Calculated properties

1. Ti2VRu (space group P4/mmm): r2SCAN meta-GGA V/N 15.1 Å³/atom
2. In5Ga2Bi2 (space group Cmce): r2SCAN+rVV10 V/N 26.0 Å³/atom
3. Ti2Pd3Au6 (space group C2/m): r2SCAN meta-GGA V/N 16.2 Å³/atom
4. ScMoFe4 (space group F-43m): r2SCAN meta-GGA V/N 13.7 Å³/atom
5. Ba6Sb2P (space group P21/c): r2SCAN+rVV10 V/N 44.7 Å³/atom
6. NbMoS3 (space group P21/m): r2SCAN meta-GGA V/N 17.4 Å³/atom
7. BaPtSn2Ge (space group I4mm): r2SCAN meta-GGA V/N 25.2 Å³/atom
8. Sc2MgSn2 (space group Cmc21): r2SCAN meta-GGA V/N 23.9 Å³/atom
9. half-Heusler VCoSb: r2SCAN meta-GGA V/N 16.4 Å³/atom
10. NaIF4 (space group I4/mcm): r2SCAN meta-GGA V/N 15.7 Å³/atom
11. Rb2PtC2 (space group P-3m1): r2SCAN meta-GGA V/N 26.3 Å³/atom; vs measured: volume = 26.08 Å³/atom (diffraction)
12. Li2AcBS4 (space group I-42m): r2SCAN meta-GGA V/N 19.0 Å³/atom
13. RbCrMo2O8 (space group P-3): r2SCAN+U V/N 16.8 Å³/atom
14. Zr4MnIr3 (space group I4/mmm): r2SCAN meta-GGA V/N 18.1 Å³/atom
15. MnPd3 (space group P63/mmc): r2SCAN meta-GGA V/N 14.9 Å³/atom; vs measured: MnPd3 (I4/mmm): volume = 14.83 Å³/atom (diffraction)
16. GdPtSi (space group I41md): r2SCAN meta-GGA V/N 20.4 Å³/atom